MACE-MPA-0 (machine-learned potential) predicts that Ga$_{2}$Al$_{4}$PAs$_{5}$ (space group No. 8) has an average volume per atom of 23.1 A^3/atom. DFT (PBE) gives Ti$_{2}$TaNi$_{3}$Ge$_{3}$ (space group No. 38) an average volume per atom of 14.1 A^3/atom. r2SCAN meta-GGA predicts that MoCrC2 (space group P-3m1) has an average volume per atom of 9.5 A^3/atom. WC gives Cu$_{2}$SSe (space group No. 187) an average volume per atom of 18.4 A^3/atom. MACE-MPA-0 (machine-learned potential) gives Cd$_{3}$MnAs$_{2}$I$_{2}$ (space group No. 156) (+1% uniaxial strain parallel to [1$\bar{1}$00]) an average volume per atom of 35.4 A^3/atom. DFT (PBE) predicts that InAlSb$_{2}$ (space group No. 160) has an average volume per atom of 33.2 A^3/atom. GFN1-xTB (tight binding) gives spinel CdGa$_{2}$O$_{4}$ (space group No. 227) an average volume per atom of 12.3 A^3/atom. r²SCAN+D3(BJ) gives W$_{2}$Sn$_{2}$S$_{5}$Te$_{3}$ (space group No. 156) ((0001) in-plane biaxial strain of -1%) an average volume per atom of 22.4 A^3/atom. DFT (PBE) predicts that Cs (space group No. 194) has an average volume per atom of 117.9 A^3/atom. As measured, Cs (Im-3m) has a volume of 110.45 Å³/atom (5 K, diffraction). PET-OMat-S (machine-learned potential) predicts that TiNi$_{15}$Al$_{4}$ (space group No. 123) ((110) in-plane biaxial strain of +0.75%) has an average volume per atom of 11.4 A^3/atom. MACE-MPA-0+D3(BJ) (machine-learned potential) predicts that La5AlO9 (space group P3m1) has an average volume per atom of 15.0 A^3/atom. MACE-MPA-0 (machine-learned potential) gives NaVS$_{2}$ (space group No. 12) an average volume per atom of 18.0 A^3/atom. As measured, NaVS2 (R3m) has a volume of 16.98 Å³/atom (diffraction). PBEsol+D3 predicts that InGaAlAs$_{3}$ (space group No. 156) has an average volume per atom of 24.2 A^3/atom. r2SCAN meta-GGA predicts that LaPbAlNbO6 (space group F-43m) has an average volume per atom of 12.1 A^3/atom. PET-OMat-S (machine-learned potential) gives B20 OsSi an average volume per atom of 13.8 A^3/atom. In experiments on it, the volume is 13.22 Å³/atom (diffraction). PET-OMat-S (machine-learned potential) gives MgPb$_{3}$Zn$_{2}$Te$_{6}$ (space group No. 156) an average volume per atom of 38.3 A^3/atom. SevenNet-0 (machine-learned potential) gives SrCa6Si (space group P4/mmm) an average volume per atom of 36.5 A^3/atom. PET-OMat-S+D3(BJ) (machine-learned potential) gives MgSiN2 (space group P3m1) an average volume per atom of 10.8 A^3/atom. PET-OMAD-S (machine-learned potential) predicts that CuSc<sub>2</sub>SiN<sub>4</sub> (space group P-6m2) has an average volume per atom of 11.4 A^3/atom. DFT-LDA gives Ge$_{3}$Si (space group No. 160) an average volume per atom of 21.6 A^3/atom. PET-OMat-S (machine-learned potential) gives Pt$_{3}$IrAl$_{4}$ (space group No. 146) an average volume per atom of 14.7 A^3/atom. PET-MAD-S 1.6 (machine-learned potential) gives GaAlP$_{2}$ (space group No. 115) (+0.75% uniaxial strain parallel to [001]) an average volume per atom of 20.5 A^3/atom. PET-OMAD-S (machine-learned potential) predicts that Y2ScGaN4 (space group P4mm) has an average volume per atom of 12.6 A^3/atom. DFT (PBE) gives Sn2CSi5 (space group Cmm2) (-2.25% uniaxial strain along [010]) an average volume per atom of 20.6 A^3/atom. PET-OMat-S (machine-learned potential) gives SiO$_{2}$ (space group No. 19) an average volume per atom of 15.3 A^3/atom. Measurements on SiO2 (P212121) find a volume of 15.57 Å³/atom (diffraction). DFT (PBEsol) predicts that Cs$_{2}$CdPbBr$_{6}$ (space group No. 225) ((001) in-plane biaxial strain of -1%) has an average volume per atom of 35.9 A^3/atom. r2SCAN meta-GGA gives C54 TiSi$_{2}$ an average volume per atom of 14.0 A^3/atom. Experiment gives TiSi2 (Fddd) a volume of 14.14 Å³/atom (diffraction). PBE+D3(BJ) gives Ga$_{4}$SeS$_{3}$ (space group No. 156) ((0001) in-plane biaxial strain of -0.8%) an average volume per atom of 22.2 A^3/atom. DFT-LDA gives InGaAl2N4 (space group P-42m, No. 111) an average volume per atom of 11.6 A^3/atom. rev-vdW-DF2 gives WZr$_{2}$SnSe$_{8}$ (space group No. 6) (under 4 GPa) an average volume per atom of 22.8 A^3/atom. DFT (PBEsol) gives Hf$_{3}$Nb$_{2}$C$_{5}$ (space group No. 166) an average volume per atom of 11.7 A^3/atom. GFN1-xTB (tight binding) gives In2PAs (space group P-4m2) an average volume per atom of 27.2 A^3/atom.